Simulation summary

N4ScTi3 [Cmmm] by r²SCAN => electronic density of states near the Fermi level (within about 0.2 eV) 0.382 states/eV per atom
γ-InSe, uniaxial [1-100] strain of -3%, laterally clamped by DD-RSH-CAM => calculated band-gap energy 1.72 eV; vs experimental value: unstrained InSe (γ, R3m): band gap 1.26 eV (single crystal, 300 K, direct)
BaCa3Si8 [R32] by r²SCAN => max. Γ phonon freq. (computed cell) 439.4 cm^-1, alloy formation enthalpy from the P4332 parent compounds BaSi2 and CaSi2 11.43 meV per atom
Rb2MgI2Cl2 [I4/mmm] by LDA => calculated band-gap energy 3.12 eV
GeAsSe [Pnna], +0.75% uniaxial strain along [010] by HSE06+D3(BJ) => calculated lowest direct band-gap energy E_dir 2.478 eV
MnO6Pd2Pt [Cmmm] by OFR2 => electronic density of states near the Fermi level (within about 0.2 eV) 0.366 states/eV per atom, spin polarisation near the Fermi level -35.09 %, max. atomic spin moment ms 3.809 μB
Ta2Co3Cu [R-3m] by r²SCAN => a 4.784 angstrom, unit cell dimension c 11.42 angstrom, volumetric mass density 13.25 g cm⁻³, average nearest-neighbor distance ⟨dNN⟩ 2.480 angstrom, shortest Co nearest-neighbour distance 2.352 angstrom, distance from Co to its farthest first-shell neighbor 2.392 angstrom
cinnabar (HgS) [P3221], +2% biaxial strain in the (0001) plane by rev-vdW-DF2 => lowest zone-center optical phonon frequency (negative if imaginary) 36.91 cm^-1
AgBaMg [P4/nmm] by HSE06 => elastic tensor component C33 23.35 GPa, elastic tensor component C44 10.60 GPa, Poisson's ratio from the Hill-averaged bulk and shear moduli 0.311, vL (polycrystal) 2.700 km/s, polycrystalline transverse sound velocity 1.414 km/s, elastic-constant Debye temperature TD 147.0 K
S3Sn2 [R-3m] by r²SCAN (remark: doubtful: it includes the strain energy of another functional's geometry) => formation enthalpy -0.43 eV per atom; vs experimental value: S3Sn2 (Pnma): formation enthalpy -254 kJ/mol (at 298 K, by Knudsen effusion)
AgCl2Li [P-4m2] by AM05 => formation enthalpy -1.07 eV per atom
orthorhombic tridymite (SiO2) [C2221], -0.5% biaxial strain in the (001) plane by HSE06 => volume 15.3 A^3/atom; vs experimental value: unstrained SiO2 (C2221): volume 15.08 Å³/atom (diffraction)
Al3InSb4 [P3m1], ε_biax = +3% in the (11-20) plane by PBEsol => volume 31.7 A^3/atom
Cd3Se4TeZn2 [Cm] by r²SCAN => calculated band-gap energy 1.07 eV
AlGa2N4Sc [Amm2], +0.75% uniaxial strain parallel to [100] by MACE-MPA-0 (machine-learned potential) => volume 12.1 A^3/atom
Ag2Li2SeTe [P-6m2] by HSE06 (remark: doubtful: it includes the strain energy of another functional's geometry) => formation enthalpy -0.60 eV per atom
Bi3Cs3S5Se [Cm] by PBEsol => Hill shear modulus 19.97 GPa, Young's modulus E in the Hill approximation 51.15 GPa, max. Γ phonon freq. (computed cell) 237.9 cm^-1, alloy formation enthalpy from the R3m parent compounds CsBiSe2 and CsBiS2 1.624 meV per atom, Poisson's ratio from the Hill-averaged bulk and shear moduli 0.281, vL (polycrystal) 3.363 km/s
ScInAl2O6 [P-3m1] by PBEsol => static dielectric constant κ 13.3
Cl6InSeTl [I-4] by r²SCAN => electron effective mass m* 0.56 m0
CdTe2Zn [Cm] by HSE06 => mean nearest-neighbour (NN) distance of cadmium for a coordination number of 4 2.828 angstrom
AlGa3N4 [I-42m], ε_biax = -1.2% in the (001) plane by r²SCAN => volume 11.0 A^3/atom
Al3Bi4Ga2P [R3m] by SevenNet-0 (machine-learned potential) => lowest zone-center optical phonon frequency (negative if imaginary) 23.97 cm^-1
C2TaZr [P4mm] by PBEsol => calculated band-gap energy 0.00 eV
AlO4ScZn [R3m] by MACE-MPA-0 (machine-learned potential) => lowest zone-center optical phonon frequency (negative if imaginary) 104.4 cm^-1